DFT results

Calculations on orthorhombic Sr2Si (Pnma, no. 62) with WC yield a mean electron effective mass of 0.15 electron masses. With BEEF-vdW, we obtain for EuGe2P2 (R-3m, no. 166) (remark: doubtful: it includes the strain energy of another functional's geometry) a formation energy of -0.45 eV per atom. Calculations on B5N4As (Imm2) with vdW-DF3-opt1 yield a theoretical band gap of 0.00 eV. With vdW-DF3-opt2, we obtain for C4N5Se3 (P-1) (at 4.5 GPa) a volume of 12.3 Å³ per atom. Calculations on NOClF4 (I4cm, no. 108) (at p = 2 GPa) with r2SCAN+D3(BJ) yield a theoretical smallest direct gap of 2.416 eV. With hybrid DFT (HSE06), we obtain for ScGdO3 (P63/mmc, no. 194) a largest spin moment on one atom of 6.837 μB. With MACE-MPA-0 (machine-learned potential), we obtain for TcRb2CsO4 (I-42m, no. 121) an elastic constant C44 of 5.95 GPa, a Poisson's ratio (Hill average) of 0.378, a longitudinal speed of sound in a polycrystal of 2.738 km/s, a transverse speed of sound in a polycrystal of 1.212 km/s and an elastic Debye temperature of 142.9 K. With mBEEF, we obtain for CuPd (Pnma, no. 62) (remark: doubtful: it includes the strain energy of another functional's geometry) a formation energy of -0.11 eV per atom. Experiment gives CuPd (Pm-3m) a formation enthalpy of -25.3 kJ/mol, or -0.131 eV/atom.